Calculated properties

* carbon dioxide (CO2) (space group #62), pressure: 4 GPa: r2SCAN+D3(BJ) calculated minimum direct band gap 7.660 eV
* GaInS3 (space group #169), -1.5% [0001] uniaxial strain: r2SCAN calculated minimum direct band gap 2.679 eV; vs observed: unstrained GaInS3 (P61): band gap = 2.73 eV (imaging spectroscopic ellipsometry)
* CS14 (space group R-3m), -1.5% biaxial strain in the (0001) plane: HSE06+D3 calculated minimum direct band gap 3.752 eV, reciprocal of the direction-averaged inverse hole effective mass 3.003 mₑ, elastic strain energy 0.700 meV per atom, avg. in-plane stress (+ = tension) -0.212 GPa
* O8PSc2V (space group #119): DD-r2SCANH calculated minimum direct band gap 5.350 eV; vs observed: ScV0.5P0.5O4 (alloy, I41/amd): band gap = 3.46 eV (295 K, diffuse reflectance)
* BrClH4Hg2N2 (space group #25), biaxial ε∥ = -2.4%, (001) plane: HSE06 calculated minimum direct band gap 3.742 eV, reciprocal of the direction-averaged inverse hole effective mass 0.804 mₑ, elastic strain energy 3.140 meV per atom, avg. in-plane stress (+ = tension) -1.189 GPa
* Li4HF3 (space group Pm-3m), +0.75% uniaxial strain along [111]: WC calculated minimum direct band gap 6.751 eV
* ordered Sn0.5Si3.5C (space group #8), biaxial ε∥ = +1.6%, (001) plane: HSE06 (remark: doubtful) calculated minimum direct band gap 0.820 eV
* ordered YGa0.5Al0.5N2 (space group #12), +0.5% [010] uniaxial strain: r2SCAN calculated minimum direct band gap 2.136 eV
* Br6MgSbTl (space group #149), pressure: 2 GPa: GLLB-SC calculated minimum direct band gap 4.170 eV
* BrCN (space group #59): DD-r2SCANH calculated minimum direct band gap 8.708 eV
* Nb4Ir4Ga2BiSb (space group I-4): HSE06 calculated minimum direct band gap 1.036 eV, reciprocal of the direction-averaged inverse hole effective mass 0.458 mₑ
* AgSeTeY (space group #166): PBEsol calculated minimum direct band gap 1.737 eV